Simulation summary

Calculations on AgZnGaSe3 in Cm (+0.5% uniaxial strain along [010]) with r2SCAN+D3(BJ)-ATM yield a strain energy per atom of 0.118 meV per atom and a σ_uniaxial (tensile > 0) of 0.315 GPa.
Calculations on F₄K₂O₂Te in I4/m (with the lattice vectors of Rb₂TeO₂F₄) with DFT-r2SCAN yield a single-crystal elastic constant C33 of 28.92 GPa, a single-crystal elastic constant C44 of 7.61 GPa, a ν (Hill average) of 0.180, an aggregate compressional wave velocity VP of 2.409 km s⁻¹, a polycrystalline transverse sound velocity of 1.504 km s⁻¹ and a θD^el of 185.2 K.
Calculations on Co₃Mn₈Nb in P3m1 with N12 yield a D(E) averaged from about 0.4 eV below to about 0.4 eV above EF of 1.416 states/eV per atom, a spin polarization near EF of 4.83 % and a maximum local spin moment of 1.151 μB.
With PET-OMAD-S (machine-learned potential), we obtain for Mg₃N₂ in P6₃/mmc an average volume per atom of 12.6 A^3/atom.
Calculations on NiSn₈ in P-62m with AM05 yield an average volume per atom of 24.6 A^3/atom.
Calculations on C6H12N2O4 in P-1 with HSE06+D3 yield a calculated minimum vertical band gap of 4.941 eV.
Calculations on In₃Ti₄V in I4/mmm with DFT-r2SCAN yield a D(E) averaged from about 0.2 eV below to about 0.2 eV above EF of 0.570 states/eV per atom.
With WC, we obtain for Al₂As₂In₃P₃ in Cm a hole eff. mass (directional harmonic avg.) of 0.168 m0.
With rev-vdW-DF2, we obtain for Ti4PtS10 in C2/m (+2% biaxial strain in the (001) plane) a strain energy per atom of 6.246 meV per atom and an average in-plane normal stress (+ tensile, − compressive) of 2.765 GPa.
Experiment gives unstrained GdOCl (PbFCl type, P4/nmm) a = 3.95, c = 6.672 Å. Calculations on GdOCl in P4/nmm (-1.5% uniaxial strain along [001]) with DFT-PBEsol yield a unit cell dimension a of 3.921 Å, a c lattice constant of 6.542 Å, a mass per unit volume of 6.892 g/cm^3, a mean nearest-neighbour distance of 2.499 Å, a shortest Cl–X distance (X in the first shell) of 2.964 Å and a longest Cl–X distance (X = first-shell neighbor) of 3.921 Å.
Calculations on C₅H₅Cl₃Ti in P2₁/m with HSE06+D3(BJ) yield a calculated Eg of 3.82 eV.
Calculations on Ba₃OS₄Si in R3m (under an applied pressure of 1.5 GPa) with DFT-HSE06 yield an average volume per atom of 27.1 A^3/atom.
With evGW0@PBEsol, we obtain for AlCa₂NS₂ in Cmc2₁ a calculated minimum vertical band gap of 4.724 eV.
Calculations on MnTe₄Ti in P-3m1 (+3% (0001) biaxial strain) with rev-vdW-DF2 yield a calculated Eg of 0.00 eV.
With MS1, we obtain for BIn₃N₂P₂ in P3m1 (-1.2% (0001) biaxial strain) an average volume per atom of 16.9 A^3/atom.
With DFT-PBEsol, we obtain for TaNbW2Co8 in P3m1 a B0 of 293 GPa.
Calculations on InIr₂O₇Y in Imma with DFT-r2SCAN yield a θD^el of 486.2 K.
Calculations on AgEu₂Pd₂ in C2/c with PBEsol+U yield a D(E) averaged from about 0.2 eV below to about 0.2 eV above EF of 0.335 states/eV per atom, a spin polarization near EF of 20.51 % and a maximum local spin moment of 6.750 μB.
With DFT-r2SCAN, we obtain for Hf₂N₂O in C2/m (-1% (001) biaxial strain) an electron effective mass of 1.44 m0.
With DFT-PBEsol, we obtain for Mo₂S₄V in C2/m (uniaxial [001] strain of +2.4%) a net magnetization of 0.24 Bohr magnetons per atom.
With DFT-HSE06, we obtain for AgAsLi₂S₃Se in Cm ((100)-plane biaxial strain: +2.4%, cell clamped out of plane) a mean nearest-neighbour distance of 2.324 Å, a shortest Ag–X distance (X in the first shell) of 2.607 Å and a longest Ag–X distance (X = first-shell neighbor) of 2.705 Å.
Calculations on AuCu₄In₃Ni₄ in P3m1 (under an applied pressure of 3 GPa) with PET-OMat-S (machine-learned potential) yield an average volume per atom of 13.9 A^3/atom.
Calculations on La₈SSb₂SeTe₄ in C2/m with DFT-PBEsol yield an average volume per atom of 31.2 A^3/atom.
With r2SCAN+D3(BJ), we obtain for C3H5N3O4 in Cc a lowest q = 0 optical phonon frequency ν_opt (minus sign if imaginary) of 58.50 cm-1.
Experimentally, CO2 (Pa-3) at ambient pressure has a volume of 14.82 Å³/atom (150 K, diffraction). With r2SCAN+rVV10, we obtain for CO₂ in Cmce (under an applied pressure of 0.5 GPa) (remark: doubtful) an average volume per atom of 13.0 A^3/atom.
With DFT-r2SCAN, we obtain for Pt₃Ta in I4/mmm a lowest q = 0 optical phonon frequency ν_opt (minus sign if imaginary) of 73.02 cm-1.
Calculations on MoS₂ in R-3m with r2SCAN+D3(BJ) yield a D(E) averaged from about 0.2 eV below to about 0.2 eV above EF of 0.412 states/eV per atom and a Fermi-surface average of vF of 4.112 10⁵ m/s.
Calculations on Al₃AsGaP₃ in Pm with SCAN+rVV10 yield a ΔHf of -0.62 eV atom⁻¹.
Calculations on L21 AlNi₂V with DFT (LDA) yield a B0 of 218 GPa.
Calculations on mitrofanovite Pt₃Te₄ in R-3m with DFT (LDA) yield a D(E) averaged from about 0.2 eV below to about 0.2 eV above EF of 0.336 states/eV per atom.
Calculations on Nb₂Ru₃Ti₂W in P4/mmm with DFT (LDA) yield a D(E) averaged from about 0.4 eV below to about 0.4 eV above EF of 0.877 states/eV per atom.
Calculations on CNTi₂ in P-3m1 (P-3m1 site ordering, fraction of unlike pairs = 33%) with GFN1-xTB (tight binding) yield an average volume per atom of 9.6 A^3/atom.